compound  space group  system  method  remark  result  experiment
Ba2Bi2Pb  Ibam  -  DFT-PBEsol  doubtful: the gap is so narrow that the bands may be crossed or inverted  calculated minimum direct band gap 0.234 eV  -
Cd4FeHf  F-43m  with the lattice vectors of HfFeZn4  DFT-HSE06  -  calculated minimum direct band gap 0.753 eV  -
Ag3KLi2O6  C2/m  -  DFT-HSE06  -  calculated minimum direct band gap 2.066 eV  -
CaGa4O7  C2/c  uniaxial ε_[010] = +1.5%, ε⊥ = 0  DFT-PBEsol  -  calculated minimum direct band gap 2.562 eV  -
carbon ditelluride (CTe2)  R-3c  under an applied pressure of 1 GPa  HSE06+D3  -  calculated minimum direct band gap 1.526 eV  -
TlHF2  P63/mmc  -  TASK  -  calculated minimum direct band gap 6.750 eV  -
La6O6S2Se  P-31m  -  r2SCAN50  -  calculated minimum direct band gap 6.486 eV  -
Al3As4In3P2  P3m1  (0001) in-plane biaxial strain of -0.75%  PBEsol+D3(BJ)  -  calculated minimum direct band gap 0.696 eV  -
CaClI  C2/m  -  DSH  -  calculated minimum direct band gap 6.825 eV  -
LuO2Rb  R-3m  with the lattice vectors of RbScO2  optB88-vdW  -  calculated minimum direct band gap 3.494 eV  -
O5Tl4W  I4  -  DFT-PBEsol  -  calculated minimum direct band gap 2.075 eV  -
CCuPS  R3m  -  DFT-HSE06  -  calculated minimum direct band gap 2.827 eV  -
BaGe3Te4  Pm  -  DFT-PBEsol  -  calculated minimum direct band gap 0.620 eV  -
O3TiV  R3c  -  GW (G₀W₀@r2SCAN)  -  calculated minimum direct band gap 1.063 eV  -
copper(I) azide (CuN3)  I41/amd  under an applied pressure of 8 GPa  DFT-HSE06  -  calculated minimum direct band gap 1.926 eV  CuN3 (I41/a) at ambient pressure: band gap 4.17 eV
Bi2CsNaO12Ti4  Amm2  -  DFT-r2SCAN  -  calculated minimum direct band gap 2.952 eV  -
SbScSe3  P21/m  under biaxial strain of +1.6% in the (001) plane, other dimensions fixed  DD-r2SCANH  -  calculated minimum direct band gap 1.679 eV  -
ClGaN  C2/m  -  DFT-HSE06  -  calculated minimum direct band gap 3.844 eV  -
ClLaSe  Pnma  -  MVS  -  calculated minimum direct band gap 1.895 eV  -
Sc6SeTe8  P3m1  -  DFT-HSE06  -  calculated minimum direct band gap 1.827 eV  -
ilmenite magnesium metatitanate  -  -4.5% [0001] uniaxial strain  TASK  -  calculated minimum direct band gap 4.604 eV  unstrained MgTiO3 (geikielite, R-3): band gap 3.7 eV
Ga2In4SSe5  P3m1  under an applied pressure of 4 GPa  vdW-DF  -  calculated minimum direct band gap 0.647 eV  -
BaO3Sr3  Imm2  (001) in-plane biaxial strain of -0.5%  PBE0  -  calculated minimum direct band gap 1.248 eV  -
BaMg2P2O8  P-3  -  HSE03  -  calculated minimum direct band gap 6.399 eV  -
Ba2AlSiP  P21/m  -  DFT-HSE06  -  calculated minimum direct band gap 0.880 eV  -
strontium metaniobate (SrNb2O6)  P-31m  under an applied pressure of 7.5 GPa  HSE06@PBE  -  calculated minimum direct band gap 5.752 eV  SrNb2O6 (P21/c) at ambient pressure: band gap 4.18 eV (powder, UV-vis diffuse reflectance absorption edge)
Mg2YPO6  R3  -  DFT-HSE06  -  calculated minimum direct band gap 6.905 eV; harmonic mean of the directional hole effective masses 5.827 mₑ  -
C8H4N2O2  P21/c  -  DD-r2SCANH  -  calculated minimum direct band gap 5.747 eV  -
Bi2O2Se  I4/mmm  +1.5% shear strain between [001] and [100]  DFT-r2SCAN  -  calculated minimum direct band gap 1.779 eV  -
wolframite-type zinc molybdate  -  -  DFT-HSE06  -  calculated minimum direct band gap 3.737 eV; median optical transition energy 7.957 eV  band gap 3.22 eV (wolframite)
C5H6N2O5  P-1  under an applied pressure of 3 GPa  DD-RSH-CAM  -  calculated minimum direct band gap 5.035 eV  -
bismuth(III) oxide (Bi2O3)  P-421c  +0.5% [110] uniaxial strain  DFT-HSE06  -  calculated minimum direct band gap 2.828 eV; strain energy Es 0.017 meV/atom; axial stress under uniaxial loading (tensile positive) 0.358 GPa  unstrained Bi2O3 (β, tetragonal, P-421c): band gap 2.58 eV